DFT results

At the r²SCAN+rVV10 level, orthorhombic MoPd₂ (space group Immm) shows an E_form of -0.09 eV atom⁻¹.

At the r²SCAN+U level, cobalt ludwigite (Co₃O₂(BO₃)) (gap: own, wavelength: 432, thickness: 500) shows a calculated optical absorption edge minus bandgap of 0.34 eV, a calculated Kane energy at the minimum direct band gap of 0.01 eV, a n at 432 nm of 2.60 and an optical anisotropy Δn (432 nm) of 0.138.

At the r²SCAN level, rhombohedral In₃Te₂ (space group R-3m) shows an E_form of -0.35 eV atom⁻¹.

At the r²SCAN level, orthorhombic K₂CuTaSe₄ (space group Fddd) shows a compression modulus of 20 GPa.

According to Meep, on r²SCAN, cubic Zr₂NiRu (space group Fm-3m) has a wire-grid polarizer extinction ratio at 365 nm of 40.9 dB and a 365 nm transmittance as a wire-grid polarizer of 63 %.

At the HSE06 level, ZnV2O6 (space group Pbcn) shows a calculated VBM–CBM gap of 3.51 eV. As measured, ZnV2O6 (C2/m) has a band gap of 2.09 eV (powder, diffuse reflectance).

At the r²SCAN level, monoclinic Zr₃SnO₈ (space group P2) (temperature: 300, grain: 20) shows a lattice thermal conductivity along the most conductive direction at 300 K (BTE, r2SCAN) of 9.22 W m⁻¹ K⁻¹, an average lattice thermal conductivity κL at 300 K without isotope scattering (Boltzmann transport equation, r2SCAN) of 7.68 W m⁻¹ K⁻¹, a relative weight of four-phonon processes in the scattering of heat-conducting phonons at 300 K (r2SCAN Boltzmann transport) of 2.8 %, a κ-weighted median phonon MFP (r2SCAN, BTE, 300 K) of 26.8 nm, a r2SCAN-BTE κl ∥ a at 300 K of 9.14 W m⁻¹ K⁻¹ and a component of the lattice thermal conductivity tensor along b at 300 K (DFT-r2SCAN, BTE) of 5.58 W m⁻¹ K⁻¹.

According to r²SCAN+rVV10, moganite (SiO2) (space group C2/c) has a volume per atom of 12.1 Å³/atom. In experiments on it, the volume is 12.67 Å³/atom (298 K, diffraction).

According to r²SCAN+rVV10, the (01-12) surface of BiScS3 (space group R3c) has a surface energy per unit area of 0.53 J/m2.

According to r²SCAN+rVV10, orthorhombic NaLa(CO₃)₂ (space group Pmc2₁) has a volume per atom of 11.8 Å³/atom.

According to r²SCAN, V5C2 (space group C2/c) has a compression modulus of 264 GPa.

At the phonons at Γ and the response to a field (r²SCAN+rVV10) level, Cu2CdGeTe2S2 (space group C2) shows a static permittivity entered in the AMSET transport calculation of 13.8 and an effective polar-optical-phonon (POP) energy of 24 meV.

According to r²SCAN, rhombohedral Gd₂Ni₇ (space group R-3m) has a G-modulus of 62 GPa and an elastic modulus of 162 GPa.

At the r²SCANh level, rhombohedral Sr₆ScAl(BO₃)₆ (space group R-3) shows a magnetization M of 0.00 μB/atom.

According to r²SCAN, orthorhombic ScCoSi (space group Pnma) has a volume per atom of 14.5 Å³/atom.

According to an independent-particle absorption spectrum (r²SCAN, shifted to HSE06's gap), orthorhombic CuHgInTe₃ (space group C222₁) has a calculated optical absorption edge minus bandgap of 0.05 eV, an optical anisotropy Δn (589 nm) of 0.069 and a n at 589 nm of 3.98.